Simulation summary

Q: What does N12 give for a neutral Ag-on-Al antisite in La3AgAl3Ge2 (#157) (27-atom supercell)?
A: The density of states within about 0.4 eV of the Fermi level is 0.506 states/eV per atom.

Task: estimate the r²SCAN+SOC result for the La2Ni2Ga (100) surface (#65) (film 9.8 angstroms in thickness).
Answer: density of states within about 0.2 eV of the Fermi level 0.743 states/eV per atom

Q: What does HSE06 give for As at the Ge position in Sc4GeTe3 (#65) (1 of 4 replaced)?
A: The substitution energy is -1.0 eV.

Q: What does PBEsol give for Ga at the In position in InPS2Se2 (#1) (1 of 6 replaced)?
A: The theoretical widest gap near the Fermi level is 1.609 eV and the theoretical gap between filled and empty levels is 1.609 eV.

Experimentally, PtS2 (1T layered, P-3m1) has a band gap of 1.03 eV (few layers, film, 3.8 nm, 77 K, STS).
Task: estimate the HSE06 result for a sheet of PtS2 (Pbca) (1 layer).
Answer: theoretical band gap 3.0 eV

Q: What does PBEsol+D3 give for the (100) surface of InAlSb2 (P-4m2) (6.7 Å film) (remark: doubtful: it includes the strain energy of another functional's geometry)?
A: The surface energy is 0.7 J/m².

Q: What does PBEsol give for the Zr4InGeN2 (11-20) surface (#187) (film 8.1 angstroms in thickness)?
A: The work function is 3.3 eV.

Q: What does PBEsol give for the Rh8Co (001) surface (#139) (film 5.6 angstroms in thickness) (remark: not the ground state; doubtful)?
A: The magnetic moment is 0.2 μB per atom.